{"formula": "As3 In6 P1 Sb2", "sg": "P1, triclinic", "xc": "HSE06", "calculated bandgap energy [eV]": 0.57}
{"formula": "LiSr2(SO4)2(OH)", "sg": "P31", "xc": "PBEsol", "formation enthalpy [eV/atom]": -2.14}
{"formula": "In1 Pd1 Sn1", "sg": "Cmce, orthorhombic", "xc": "RPBE", "RPBE-calculated carbon adsorption energy ΔE_C* [eV]": 4.01, "ΔE_CH3* (RPBE) [eV]": 0.81, "RPBE-calculated ΔE_ads(C) − ΔE_ads(CH3) [eV]": 3.21}
{"formula": "O48 Pd1 Si16 Ti7", "sg": "P2, monoclinic", "xc": "r2SCANh", "calculated bandgap energy [eV]": 2.64}
{"formula": "Ho3Pt2", "sg": "C2/m", "xc": "r2SCAN", "compression modulus [GPa]": 73}
{"formula": "O1 Si1 Sr3", "sg": "Pnma, orthorhombic", "xc": "HSE06", "calculated bandgap energy [eV]": 0.69, "lab value": "band gap 0.84 eV (powder, diffuse reflectance)"}
{"formula": "zinc silicon phosphide", "sg": "Pna2_1, orthorhombic", "case": "(320) face", "xc": "r2SCAN", "remark": "may be polar", "specific surface energy [J m-2]": 0.93}
{"formula": "K2 O8 P2 V1", "sg": "P2_12_12_1, orthorhombic", "xc": "r2SCAN+U", "remark": "the magnetic order is undecided", "magnetic moment [μ_B/atom]": 0.08}